Calculated properties

Compound; Space group; System; Functional; Result; lab value
LuNiO3; Pnma; -; HSE06; "N(E) within ~0.4 eV of EF 0.076 states/eV per atom; spin polarisation of the electronic states near the Fermi level 100 %; maximum atom-resolved spin moment 1.099 μB"; ordered moment = 1.4 μB (for Ni, the larger of two Ni sites' moments, at 2 K, by neutron diffraction, on a powder)
Mn2N; Pbcn; spin polarisation off; optPBE-vdW; "N(E) within ~0.4 eV of EF 1.411 states/eV per atom; total energy relative to the ferromagnetically initialized calculation 102.9 meV per Mn atom"; -